Q: What does r²SCAN+D3(BJ) give for GaS in R3m?
A: The harmonic mean of the directional hole effective masses is 0.424 m_0.

Task: estimate the DFT (PBEsol) result for rock salt PbTe (at 1.5 GPa).
Answer: V/N 32.4 Å³/atom
Experimentally, PbTe (Fm-3m) at ambient pressure has a volume of 33.60 Å³/atom (diffraction).